Computed values

Task: estimate the DFT (r2SCAN) result for Co9NbTi2 [Cmmm, no. 65].
Answer: a-axis length 5.037 Å, b-axis length 15.11 Å, cell length c 3.562 Å, volumetric mass density 8.810 g cm⁻³, average nearest-neighbor distance 2.495 Å and smallest first-neighbour distance of niobium 2.518 Å

Q: What does DFT-PBE give for ordered W0.5Mo0.5O3 [Amm2, no. 38] (uniaxial strain ε = +3% along [010])?
A: The a-axis length is 7.402 Å, the b-axis length is 5.726 Å, the cell length c is 5.542 Å, the volumetric mass density is 5.313 g cm⁻³, the average nearest-neighbor distance is 1.796 Å and the smallest first-neighbour distance of molybdenum is 1.738 Å.

Task: estimate the DFT-PBE result for PtCu3 [Pm-3m] (at 7.5 GPa).
Answer: a-axis length 3.680 Å, volumetric mass density 12.86 g cm⁻³, average nearest-neighbor distance 2.602 Å, smallest first-neighbour distance of platinum 2.602 Å, distance from Pt to its farthest first-shell neighbor 2.602 Å and volumetric strain -3.962 %
When PtCu3 (cP4, Pm-3m) at ambient pressure is measured, a = 3.68 Å.

Task: estimate the DFT-PBEsol result for AlNiCoMn [P4mm, no. 99].
Answer: a-axis length 2.887 Å, cell length c 5.563 Å, volumetric mass density 7.149 g cm⁻³, average nearest-neighbor distance 2.461 Å, smallest first-neighbour distance of manganese 2.447 Å and distance from Mn to its farthest first-shell neighbor 2.887 Å

Q: What does DFT-PBE give for Ho3Ni6Ge2 [Im-3m]?
A: The a-axis length is 8.819 Å.

Q: What does DFT-PBE give for Ge2Si3 [Imm2]?
A: The a-axis length is 3.941 Å, the b-axis length is 3.943 Å, the cell length c is 27.86 Å, the volumetric mass density is 3.522 g cm⁻³ and the average nearest-neighbor distance is 2.404 Å.

Q: What does DFT-PBE give for Ga2PN [P-4m2]?
A: The a-axis length is 3.568 Å, the cell length c is 5.019 Å, the volumetric mass density is 4.794 g cm⁻³ and the average nearest-neighbor distance is 2.128 Å.

Task: estimate the DFT-PBE result for BiFeP [P2_1/c, no. 14].
Answer: a-axis length 6.231 Å, b-axis length 6.092 Å, cell length c 6.248 Å and lattice parameter β (conventional cell) 112.8 °

Q: What does PBE+U give for CsFeRhF6 [Imma]?
A: The a-axis length is 7.485 Å, the b-axis length is 7.485 Å and the cell length c is 10.83 Å.

Q: What does DFT-PBE give for Ni7Co2Fe3 [Pmmm, no. 47]?
A: The a-axis length is 3.513 Å, the b-axis length is 3.596 Å, the cell length c is 10.52 Å, the volumetric mass density is 8.698 g cm⁻³ and the average nearest-neighbor distance is 2.477 Å.

Q: What does DFT-PBE give for SnKCsCl6 [F-43m, no. 216]?
A: The a-axis length is 10.52 Å, the volumetric mass density is 2.874 g cm⁻³, the average nearest-neighbor distance is 2.753 Å, the smallest first-neighbour distance of tin is 2.476 Å and the distance from Sn to its farthest first-shell neighbor is 2.476 Å.

Q: What does DFT-PBE give for Sc4IrCuAl2 [R-3m] (-0.5% biaxial strain in the (0001) plane)?
A: The a-axis length is 4.666 Å, the cell length c is 23.01 Å, the volumetric mass density is 5.621 g cm⁻³, the average nearest-neighbor distance is 2.853 Å, the smallest first-neighbour distance of scandium is 2.849 Å and the distance from Sc to its farthest first-shell neighbor is 2.887 Å.

Q: What does DFT-PBEsol give for C15 V2Zr?
A: The a-axis length is 7.264 Å, the volumetric mass density is 6.692 g cm⁻³ and the average nearest-neighbor distance is 2.716 Å.
Measurements on V2Zr (Fd-3m) find a = 7.45 Å and a density of 6.4 g/cm³.

Q: What does PBE+D3(BJ) give for Ga4Se3S [P3m1]?
A: The a-axis length is 3.728 Å, the cell length c is 15.73 Å, the volumetric mass density is 4.806 g cm⁻³ and the average nearest-neighbor distance is 2.436 Å.

Q: What does DFT-PBEsol give for MnNi [Amm2, no. 38] (external pressure of 15 GPa)?
A: The a-axis length is 3.934 Å, the b-axis length is 2.436 Å, the cell length c is 4.179 Å, the volumetric mass density is 9.426 g cm⁻³, the average nearest-neighbor distance is 2.414 Å and the smallest first-neighbour distance of manganese is 2.414 Å.

Task: estimate the DFT-PBEsol result for Te [C2/m, no. 12] (external pressure of 1 GPa).
Answer: a-axis length 7.458 Å, b-axis length 4.301 Å, cell length c 5.688 Å, volumetric mass density 6.968 g cm⁻³, average nearest-neighbor distance 3.093 Å and smallest first-neighbour distance of tellurium 3.092 Å
As measured, Te (hexagonal, P3121) at ambient pressure has a density of 6.2316 g/cm³ (298 K, X-ray diffraction).

Task: estimate the DFT (LDA) result for ordered InSb0.25As0.75 [P-43m, no. 215].
Answer: a-axis length 6.135 Å, volumetric mass density 5.795 g cm⁻³ and average nearest-neighbor distance 2.643 Å

Q: What does DFT-PBEsol give for ordered PbZr0.5Ti0.5O3 [Pmm2, no. 25] (uniaxial strain ε = -3% along [010])?
A: The a-axis length is 4.015 Å, the b-axis length is 7.702 Å, the cell length c is 4.389 Å, the volumetric mass density is 7.947 g cm⁻³, the average nearest-neighbor distance is 2.026 Å and the smallest first-neighbour distance of zirconium is 1.960 Å.

Task: estimate the DFT-PBE result for ordered ZnS0.5Se0.5 [P3m1, no. 156] (uniaxial strain ε = +1.5% along [11-20]).
Answer: a-axis length 3.940 Å, cell length c 6.458 Å, volumetric mass density 4.578 g cm⁻³, average nearest-neighbor distance 2.389 Å, smallest first-neighbour distance of sulfur 2.359 Å and distance from S to its farthest first-shell neighbor 2.403 Å

Q: What does DFT-PBE give for a sheet of SnGeBi4Te8?
A: The a-axis length is 4.413 Å, the b-axis length is 7.663 Å, the average nearest-neighbor distance is 3.070 Å, the thickness t measured between outermost atomic centres is 11.22 Å, the smallest first-neighbour distance of bismuth is 3.061 Å and the distance from Bi to its farthest first-shell neighbor is 3.345 Å.

Task: estimate the DFT-PBE result for ordered ZrSn0.5Ge0.5O4 [I-42m, no. 121].
Answer: a-axis length 5.047 Å, cell length c 10.60 Å, volumetric mass density 6.170 g cm⁻³ and average nearest-neighbor distance 1.964 Å

Task: estimate the DFT-PBEsol result for ordered Ga0.5Al0.5N [P3m1, no. 156].
Answer: a-axis length 3.147 Å, cell length c 15.28 Å, volumetric mass density 4.740 g cm⁻³, average nearest-neighbor distance 1.911 Å, smallest first-neighbour distance of nitrogen 1.898 Å and distance from N to its farthest first-shell neighbor 1.962 Å

Task: estimate the DFT (r2SCAN) result for Ca3WO6 [R-3] (+2% biaxial strain in the (0001) plane).
Answer: a-axis length 9.577 Å, cell length c 10.77 Å, volumetric mass density 4.661 g cm⁻³, average nearest-neighbor distance 2.049 Å, smallest first-neighbour distance of tungsten 1.939 Å and distance from W to its farthest first-shell neighbor 1.945 Å

Task: estimate the DFT-PBEsol result for ordered Ge0.25Si0.75O2 [Immm, no. 71] (uniaxial strain ε = -4.5% along [010]).
Answer: a-axis length 5.545 Å, b-axis length 5.713 Å, cell length c 6.009 Å, volumetric mass density 4.970 g cm⁻³, average nearest-neighbor distance 1.759 Å and smallest first-neighbour distance of silicon 1.719 Å

Q: What does DFT-PBEsol give for triphylite (FeLiPO4) (uniaxial strain ε = +0.5% along [100]) (remark: not the ground state)?
A: The a-axis length is 10.28 Å, the b-axis length is 5.958 Å, the cell length c is 4.674 Å, the volumetric mass density is 3.660 g cm⁻³, the average nearest-neighbor distance is 1.695 Å and the smallest first-neighbour distance of phosphorus is 1.533 Å.
As measured, FeLiPO4 (Pnma) has a = 10.324, b = 6.006, c = 4.69 Å (293 K, diffraction, on the paper's own axes). As measured, unstrained FeLiPO4 (triphylite, Pnma) has a density of 3.6 g/cm³.

Q: What does PBE+U give for Ni2CuAgO4 [P6_3/mmc, no. 194]?
A: The a-axis length is 3.005 Å and the cell length c is 23.59 Å.

Task: estimate the DFT (r2SCAN) result for Ni2PdIn3 [Cmmm].
Answer: a-axis length 5.413 Å, b-axis length 9.217 Å, cell length c 4.379 Å, volumetric mass density 8.639 g cm⁻³, average nearest-neighbor distance 2.659 Å and smallest first-neighbour distance of palladium 2.672 Å

Task: estimate the DFT-PBEsol result for cubic InP [F-43m, no. 216] (uniaxial strain ε = -1% along [111]).
Answer: a-axis length 5.869 Å, volumetric mass density 4.791 g cm⁻³, average nearest-neighbor distance 2.535 Å, smallest first-neighbour distance of phosphorus 2.535 Å, distance from P to its farthest first-shell neighbor 2.543 Å and average strain perpendicular to the loading direction 0.238 %
Measurements on unstrained InP (F-43m) find a = 5.87 Å (300 K). Measurements on unstrained InP (cubic, F-43m) find a density of 4.79 g/cm³.

Task: estimate the DFT-PBEsol result for TiPbY2O6 [R32, no. 155].
Answer: a-axis length 5.820 Å, cell length c 14.91 Å, volumetric mass density 6.022 g cm⁻³ and average nearest-neighbor distance 2.030 Å

Q: What does DFT (r2SCAN) give for HfTaN [Pm] (Pm order with 50% unlike pairs)?
A: The a-axis length is 5.558 Å, the b-axis length is 3.075 Å, the cell length c is 9.929 Å, the volumetric mass density is 14.62 g cm⁻³, the average nearest-neighbor distance is 2.182 Å and the lattice parameter β (conventional cell) is 90.23 °.

Q: What does DFT-PBEsol give for AlCrW2N2 [P4mm, no. 99]?
A: The a-axis length is 2.890 Å, the cell length c is 7.986 Å, the volumetric mass density is 11.82 g cm⁻³, the average nearest-neighbor distance is 2.163 Å, the smallest first-neighbour distance of tungsten is 2.077 Å and the distance from W to its farthest first-shell neighbor is 2.194 Å.

Task: estimate the DFT-PBE result for PdBi [Cmc2_1, no. 36].
Answer: a-axis length 8.923 Å, b-axis length 7.321 Å, cell length c 10.77 Å, volumetric mass density 11.91 g cm⁻³, average nearest-neighbor distance 2.899 Å and smallest first-neighbour distance of palladium 2.888 Å
In the lab, it shows a = 8.707, b = 7.203, c = 10.662 Å (diffraction, on the paper's own axes). In the lab, PdBi (sobolevskite, P63/mmc) shows a density of 11.88 g/cm³ (X-ray density).